| compound | symmetry | observed | theory | result |
|---|---|---|---|---|
| YbRhF6 | Fm-3m | - | r2SCAN | local magnetic moment on Yb 0.92 μ_B; local magnetic moment on Rh 0.04 μ_B |
| Sr2FeReO6 | C2/m | - | r2SCAN+U | local magnetic moment on Fe 3.49 μ_B; local magnetic moment on Re -0.47 μ_B |
| CoZn2Al6 | P-62m | - | r2SCAN | local magnetic moment on Co 0.55 μ_B |
| Tl2NiNp3O12 | C2/m | - | r2SCAN | local magnetic moment on Ni 1.59 μ_B |
| Pd2PtAg2 | R-3m | - | r2SCAN | local magnetic moment on Pd 0.23 μ_B; local magnetic moment on Pt 0.28 μ_B |
| RbPuSnTe3 | P2_1/m | - | r2SCAN+rVV10 | local magnetic moment on Pu 4.96 μ_B |
| SrRuO3 | I4/mcm | SrRuO3 (Pnma): ordered moment 1.4 μB (for Ru, neutron powder diffraction) | r2SCAN | local magnetic moment on Ru 1.12 μ_B |
| TiTa2Se4 | C2/m | - | r2SCAN | local magnetic moment on Ti 1.04 μ_B |
| usovite-type Ba2CaCuFe2F14 | - | - | r2SCAN+U | local magnetic moment on Cu -0.76 μ_B; local magnetic moment on Fe 4.05 μ_B |
| Cs2KGdF6 | I4/m | - | r2SCAN | local magnetic moment on Gd 6.83 μ_B |
| Fe2Ni6Rh | C2/m | - | r2SCAN | local magnetic moment on Fe 3.14 μ_B; local magnetic moment on Rh 0.79 μ_B |
| Ta4Fe3 | P6/mmm | - | r2SCAN | local magnetic moment on Fe 2.09 μ_B |
| HfFe2Pd8 | C2/m | - | r2SCAN | local magnetic moment on Hf -0.10 μ_B; local magnetic moment on Fe 3.45 μ_B |
| Cs3NpCl6 | C2/m | - | r2SCAN+rVV10 | local magnetic moment on Np 3.68 μ_B |
| LiAgPuBr6 | P-31c | - | r2SCAN+rVV10 | local magnetic moment on Pu 4.07 μ_B; local magnetic moment on Br -0.04 μ_B |
| Fe7GaN2 | Fm-3m | - | r2SCAN | local magnetic moment on Ga -0.14 μ_B; local magnetic moment on N 0.06 μ_B |